{"formula": "zinc-blende ZnS", "sg": "F-43m", "case": "(110) surface, 15.2 Å film", "lab value": "electron affinity = 3.8 eV ((110) face, photoemission ionisation energy minus band gap)", "xc": "DFT-PBEsol", "electron affinity [eV]": 3.76}
{"formula": "Zn2SSe", "sg": "P3m1", "case": "(11-20) surface, 9.9 Å film", "xc": "DFT (r2SCAN)", "electron affinity [eV]": 3.45}
{"formula": "Mg₃P₂ (trimagnesium diphosphide)", "sg": "P3̄m1, trigonal", "case": "(112̄0)-oriented surface, 6.2 Å slab", "xc": "DFT-PBEsol", "electron affinity [eV]": 4.00}
{"formula": "ZnBi₂Se₄", "sg": "R3̄m, rhombohedral", "case": "ultrathin sheet, 1 monolayer", "xc": "PBE+D3(BJ)", "electron affinity [eV]": 4.68}
{"formula": "alpha-CdSO4", "sg": "Pmn21", "case": "(100) surface, 9.9 Å film", "xc": "r²SCAN+D4", "electron affinity [eV]": 4.60}
{"formula": "ZrTe₅ (zirconium pentatelluride)", "case": "ultrathin sheet", "xc": "HSE06@PBE", "remark": "doubtful: the k-points may have missed a band edge, or a crossing of bands", "electron affinity [eV]": 4.24}
{"formula": "hexagonal gallium(III) nitride", "case": "(101̄0)-oriented surface, 11.2 Å slab", "lab value": "electron affinity = 4.06 eV ((10-10) face, scanning tunnelling spectroscopy in vacuum)", "xc": "DFT-PBEsol", "electron affinity [eV]": 4.26}
{"formula": "BN (boron nitride)", "sg": "P6̄m2, hexagonal", "case": "ultrathin sheet, 1 monolayer", "lab value": "BN (cubic, F-43m): electron affinity = -0.3 eV", "xc": "DFT (LDA)", "electron affinity [eV]": 1.48}
{"formula": "phenacite-type germanium(IV) nitride", "case": "(0001)-oriented surface, 6.2 Å slab", "xc": "DFT (r2SCAN)", "electron affinity [eV]": 5.00}
{"formula": "BAlN₂", "sg": "Pmn2₁, orthorhombic", "case": "(010)-oriented surface, 20.2 Å slab", "xc": "DFT (LDA)", "electron affinity [eV]": 4.72}
{"formula": "CaV₂O₆ (calcium metavanadate)", "sg": "C2/m, monoclinic", "case": "(110)-oriented surface, 3.5 Å slab", "xc": "DFT (r2SCAN)", "electron affinity [eV]": 4.45}
{"formula": "In₂GaAlO₆", "sg": "R3̄, rhombohedral", "case": "(112̄0)-oriented surface, 5.3 Å slab", "xc": "DFT-PBEsol", "electron affinity [eV]": 4.84}
{"formula": "rock-salt magnesium selenide", "sg": "Fm3̄m, cubic", "case": "(001)-oriented surface, 16.3 Å slab", "xc": "DFT-PBEsol", "electron affinity [eV]": 3.43}
{"formula": "Bi₂Te₃ (bismuth(III) telluride)", "case": "ultrathin sheet", "xc": "DFT-PBEsol", "electron affinity [eV]": 4.45}
{"formula": "In4AlP3Sb2", "sg": "R3m", "case": "(11-20) surface, 8.6 Å film", "xc": "DFT (LDA)", "electron affinity [eV]": 4.15}
{"formula": "Mg₂SnSiN₄", "sg": "I4̄, tetragonal", "case": "(100)-oriented surface, 4.7 Å slab", "xc": "DFT-PBE", "electron affinity [eV]": 3.68}